First-principles data

| compound | space group | case | method | remark | result | experimental value |
|---|---|---|---|---|---|---|
| InBTeF4 | F-43m | on the lattice of InBSeF4 | r²SCAN | - | density of electronic states g(E) within roughly 0.2 eV on either side of the Fermi level 0.039 states/eV per atom | - |
| murashkoite (FeP) | - | - | LDA | not the ground state | density of electronic states g(E) within roughly 0.2 eV on either side of the Fermi level 0.495 states/eV per atom; near-EF spin polarization -44.76 %; maximum spin magnetic moment on a single atom 0.406 μB | ordered moment = 0.4 μB (for Fe, roughly, by neutron diffraction) |
| trigonal SnSi3Ge4 | P3m1, No. 156 | biaxial ε∥ = -0.5%, (11-20) plane | PBEsol | - | density of electronic states g(E) within roughly 0.2 eV on either side of the Fermi level 0.046 states/eV per atom; energy difference ΔE with respect to the unstrained lattice 0.632 meV/atom; ⟨σ∥⟩ (tension positive) -0.788 GPa | - |
| rhombohedral NbHfO4 | R-3m, No. 166 | under uniaxial strain of +1.2% in the [0001] direction | PBE | - | density of electronic states g(E) within roughly 0.2 eV on either side of the Fermi level 0.965 states/eV per atom; energy difference ΔE with respect to the unstrained lattice 0.372 meV/atom; uniaxial tensile stress (negative in compression) 1.785 GPa | - |
| orthorhombic Ti2SiGe | Pmma, No. 51 | biaxial ε∥ = +3%, (100) plane | PBEsol | - | density of electronic states g(E) within roughly 0.2 eV on either side of the Fermi level 0.434 states/eV per atom; energy difference ΔE with respect to the unstrained lattice 8.105 meV/atom; ⟨σ∥⟩ (tension positive) 3.236 GPa | - |
| HfVRe | Imma | +3% shear strain between [001] and [100] | PBE | - | density of electronic states g(E) within roughly 0.2 eV on either side of the Fermi level 0.501 states/eV per atom | - |
| hexagonal ReMoSe4 | P-6m2, No. 187 | under 1.5 GPa pressure | r2SCAN+D3(BJ) | - | density of electronic states g(E) within roughly 0.2 eV on either side of the Fermi level 0.591 states/eV per atom | - |
| hexagonal MoNbN2 | P63/mmc, No. 194 | - | PBEsol | - | density of electronic states g(E) within roughly 0.2 eV on either side of the Fermi level 0.332 states/eV per atom | - |